Ni5(TeO3)4Br2 (C2/c): calculated and measured properties

### Volume
| source | value | notes |
|---|---|---|
| r²SCAN+U+rVV10 | 15.23 Å³/atom | calculated |
| measured | 15.45 Å³/atom | diffraction |